First-principles data

Calculations on BeMg$_3$O$_4$ (P3m1) with HSE06@PBE yield a computed energy gap of 5.68 eV.
With SCAN, we obtain for L12 YAl$_3$ a computed energy gap of 0.00 eV.
With HSE06, we obtain for NbAs (I41md) (-2.4% biaxial strain in the (001) plane) a computed energy gap of 0.00 eV. When unstrained NbAs (I41md) is measured, the band gap is 0 eV (metallic, no gap).
Calculations on YLaAl2O6 (R3) with HSE06@PBE yield a computed energy gap of 5.82 eV.
Calculations on B$_6$N$_5$Sb (P$\bar{6}$2m) with LDA yield a computed energy gap of 0.00 eV.
Calculations on CaMgCl4 (P2/m) with HSE06 yield a computed energy gap of 6.36 eV.
With PBEsol, we obtain for Ta$_6$AsP$_5$ (P$\bar{6}$2m) (+3% uniaxial strain along [0001]) a computed energy gap of 0.00 eV.
Calculations on Hf$_3$Nb$_3$C$_2$N$_4$ (C2/m) with r2SCAN yield a computed energy gap of 0.00 eV.